{"compound": "Cr4 O9 Sr1", "space_group": "Pmmn", "method": "PBE+U", "length of lattice vector a [Å]": 3.862, "unit cell dimension b [Å]": 14.20, "c lattice constant [Å]": 6.019}
{"compound": "Fe2 Ni1 Ru1", "space_group": "P4/mmm", "method": "PBE", "volume per atom [A^3/atom]": 12.3}
{"compound": "ordered Cd0.5Hg0.5Te", "space_group": "R3m", "method": "PW91", "heat of formation [eV atom⁻¹]": -0.32}
{"compound": "Zr2Fe3Ge", "space_group": "P63/mmc", "system": "spins alternating (0001) planes", "method": "r2SCAN", "remark": "doubtful: it includes the strain energy of another functional's geometry", "total energy with respect to the ferromagnetically initialised solution [meV per Fe atom]": 14.53}
{"compound": "ordered W0.5Mo0.5", "space_group": "Cmmm", "method": "PBE", "DOS near E_F (about ±0.2 eV) [states/eV per atom]": 0.541, "energy relative to the P4/mmm phase [meV per atom]": 2.43}
{"compound": "Ga2 Se3", "space_group": "P6_122", "method": "PBEsol", "length of lattice vector a [Å]": 6.670, "c lattice constant [Å]": 19.16, "theoretical density [g/cm3]": 5.079, "mean distance to the closest neighbouring atom [Å]": 2.389, "shortest Se–X distance (X in the first shell) [Å]": 2.355, "maximum distance from Se to its first-shell neighbors [Å]": 2.495}
{"compound": "Hf1 O3 Sr1", "space_group": "Cmcm", "system": "-1% uniaxial strain along [100]", "method": "PBE", "strain energy per atom [meV per atom]": 1.264, "σ_uniaxial (tensile > 0) [GPa]": -2.714}
{"compound": "thortveitite (Sc2Si2O7)", "space_group": "C2/m", "method": "LDA", "remark": "doubtful: it includes the strain energy of another functional's geometry", "heat of formation [eV atom⁻¹]": -3.55}
{"compound": "beta-tin Si", "space_group": "I41/amd", "system": "-1% biaxial strain in the (001) plane", "method": "PBEsol", "remark": "doubtful", "strain energy per atom [meV per atom]": 2.698}
{"compound": "ordered Ta0.5Nb0.5Si", "space_group": "R-3m", "system": "at 10 GPa", "method": "PET-MAD-S 1.6 (machine-learned potential)", "volume per atom [A^3/atom]": 15.8}
{"compound": "Co2 In1 Sb1", "space_group": "P2_1", "method": "r2SCAN", "remark": "doubtful: it includes the strain energy of another functional's geometry", "heat of formation [eV atom⁻¹]": 0.30}
{"compound": "Rb4 S4 Sn1", "space_group": "P-43m", "method": "PBEsol0", "calculated energy gap [eV]": 3.65}
{"compound": "BAl3Sb4", "space_group": "Pmm2", "system": "at 3 GPa", "method": "optB88-vdW", "volume per atom [A^3/atom]": 25.3}
{"compound": "rock salt InP", "method": "SevenNet-l3i5 (machine-learned potential)", "Voigt–Reuss–Hill shear modulus [GPa]": 26.29, "modulus of elasticity (Hill average) [GPa]": 70.66, "C11 [GPa]": 123.9, "C12 [GPa]": 50.99, "C44 [GPa]": 21.08, "expt.": "InP (F-43m): shear modulus = 34.3 GPa (isotropic average of measured elastic constants), Young's modulus = 95 GPa (polycrystal)"}
{"compound": "V3NiP2", "space_group": "Pm", "method": "PBE", "length of lattice vector a [Å]": 6.164, "unit cell dimension b [Å]": 3.322, "c lattice constant [Å]": 10.72, "β (conventional cell) [deg]": 90.20}
{"compound": "B6 P1 Sb5", "space_group": "P3m1", "method": "PET-OMat-S (machine-learned potential)", "C44 [GPa]": 78.36, "Poisson's ratio ν_H in the Hill approximation": 0.182, "empirically estimated Vickers hardness [GPa]": 12.80, "longitudinal acoustic velocity (polycrystalline average) [km s⁻¹]": 6.207, "transverse sound velocity v_t of the polycrystalline aggregate [km s⁻¹]": 3.871, "Debye temperature derived from elastic moduli [K]": 491.6}
{"compound": "Na1 Nb1 O3", "space_group": "R3m", "system": "+2.4% biaxial strain in the (0001) plane", "method": "r2SCAN", "length of lattice vector a [Å]": 5.715, "c lattice constant [Å]": 6.776, "theoretical density [g/cm3]": 4.259, "expt.": "unstrained Na1 Nb1 O3 (lueshite, Pbcm): density = 4.44 g/cm³"}
{"compound": "Bi1 O4 Sb1", "space_group": "Cmmm", "system": "+1.6% biaxial strain in the (001) plane", "method": "PBEsol", "length of lattice vector a [Å]": 7.254, "unit cell dimension b [Å]": 7.458, "c lattice constant [Å]": 3.238, "theoretical density [g/cm3]": 7.483, "mean distance to the closest neighbouring atom [Å]": 2.066, "shortest Bi–X distance (X in the first shell) [Å]": 2.311}
{"compound": "Ag5 Mg1 O6 V1", "space_group": "P-31c", "method": "r2SCAN", "maximum local spin moment [μB]": 0.000}
{"compound": "P3 Sn4", "space_group": "R-3m", "system": "+1.5% uniaxial strain along [11-20]", "method": "PBE", "length of lattice vector a [Å]": 4.012, "c lattice constant [Å]": 35.89, "theoretical density [g/cm3]": 5.599, "mean distance to the closest neighbouring atom [Å]": 2.732, "shortest Sn–X distance (X in the first shell) [Å]": 2.685, "maximum distance from Sn to its first-shell neighbors [Å]": 2.988, "expt.": "unstrained P3 Sn4 (As3Sn4 type, R-3m): density = 5.87 g/cm³ (X-ray diffraction); unstrained P3 Sn4 (hR7, R-3m): a = 3.968, c = 35.33 Å"}
{"compound": "B2 HfRu", "method": "PBE", "remark": "without LO-TO splitting", "highest phonon wavenumber at q = 0 (without LO–TO splitting) [1/cm]": 163}
{"compound": "A15 V3Pb", "method": "PBE", "DOS near E_F (about ±0.2 eV) [states/eV per atom]": 1.352}
{"compound": "B3 Ga1 N2 P2", "space_group": "P3m1", "method": "LDA", "remark": "doubtful: it includes the strain energy of another functional's geometry", "heat of formation [eV atom⁻¹]": 0.00}
{"compound": "La1 Lu2 O6 Y1", "space_group": "P4/mmm", "method": "r2SCAN", "remark": "without LO-TO splitting", "highest phonon wavenumber at q = 0 (without LO–TO splitting) [1/cm]": 801}